First-principles data

Pb2SSe in Pmmn, As substituting for Se, 1 in 8 | DFT (PBEsol) (remark: doubtful: it includes the strain energy of another functional's geometry) | substitutional energy: 1.41 eV
(010)-oriented Lu₂Sc₃N₅ surface in Immm, #71, film thickness 4.6 Å | DFT (PBE) | surface energy per unit area: 1.14 J/m2
silver indium telluride (AgInTe₂) in R3̄m, #166, (112̄0) surface, film thickness 8.4 Å | DFT (PBEsol) | density of states within about 0.2 eV of the Fermi energy: 0.340 states/eV per atom
γ-Ca₃P₂O₈ | r2SCAN meta-GGA | electron effective mass m*: 1.47 m_0
Pb₄SnSe₅ in I4/mmm, #139 | DFT (PBEsol) | bulk elastic modulus: 54 GPa
Ge2SSe in P21/m | DFT-LDA | direction-averaged hole mass m_h (harmonic mean): 0.458 m_0
(101)-oriented CaCo₂As₂ surface in I4/mmm, #139, film thickness 3.7 Å | DFT (PBEsol) | magnetic moment per atom: 0.00 μB/atom
L12 MnPt₃ | DFT (PBEsol) | lattice parameter a: 3.873 Å | density ρ: 18.30 g/cm³ | mean distance to the closest neighbouring atom: 2.739 Å | smallest interatomic separation: 2.739 Å [observed: a = 3.897 Å (diffraction)]
(010)-oriented MgCd₂SeTe₂ surface in Cm, #8, film thickness 6.7 Å | LAK | theoretical smallest valence-to-conduction band gap at the same k-point: 2.316 eV
Ag₃Au in P3̄m1, #164 | DFT (PBEsol) | theoretical bandgap energy: 0.00 eV
ordered In₀.₅Ga₀.₅Se in R3m, #160, 2D slab, layer count 4 | PBE+D3(BJ) | theoretical smallest valence-to-conduction band gap at the same k-point: 0.658 eV
indium vanadate (InVO₄) in Cmcm, #63 | r2SCAN meta-GGA (remark: doubtful: it includes the strain energy of another functional's geometry) | ΔE_f: -2.30 eV per atom
chromium diantimonide (CrSb₂) in Pnnm, #58, (010) surface, film thickness 16.9 Å | DFT-LDA | work function φ: 4.72 eV
AlScGaN3 in I4mm, (110) surface, 8.6 Å film | DFT (PBEsol) | surface energy per unit area: 1.04 J/m2
Ba₅Ta₂Nb₂O₁₅ in P3̄m1, #164 | SevenNet-l3i5+D3(BJ) (machine-learned potential) | mean atomic volume: 14.6 A^3/atom
(110)-oriented Ti₂TaAl₃ surface in Pmmm, #47, film thickness 9.2 Å | DFT (PBEsol) | surface energy per unit area: 1.97 J/m2
(010)-oriented PtPd₃Ni₂Si₃ surface in Amm2, #38, film thickness 10.6 Å | DFT (PBEsol) | work function φ: 4.78 eV
Nb4C3N in Pm-3m | MACE-MPA-0 (machine-learned potential) | highest phonon frequency at q = 0 for the cell used in the calculation: 544.8 cm-1
InAl₅N₆ in P31m, #157, Sn-on-Al substitution (Sn_Al) (site 1 of 2), 1 in every 15 substituted | DFT (PBE) | substitutional energy: 4.79 eV
(110)-oriented beta-silicon carbide surface, 7.7 Å thick hydrogen-passivated film | PBE0@PBE | IP: 6.10 eV
(010)-oriented ordered Zr₀.₆Ti₀.₄C surface in C2/m, #12, film thickness 6.9 Å | DFT (PBE) | surface energy per unit area: 1.54 J/m2
Al₂NP in P3m1, #156, Se-on-P substitution (Se_P), with 11.1% selenium | DFT (PBEsol) | lattice parameter a: 3.470 Å | c: 5.801 Å | average bond length at the dopant site (4 nearest neighbors): 2.409 Å | volume change per atom: 1.250 %
vacancy-ordered double perovskite Cs2PtBr6 in Fm-3m, (110) surface, 11.3 Å film | HSE06@PBE | theoretical smallest valence-to-conduction band gap at the same k-point: 2.417 eV [observed: bulk Cs2PtBr6 (Fm-3m): optical gap = 1.88 eV (powder)]
Nb₂W₂S₇Se in Pm, #6 | PBE+D3(BJ) (remark: doubtful) | density of states within about 0.4 eV of the Fermi energy: 0.448 states/eV per atom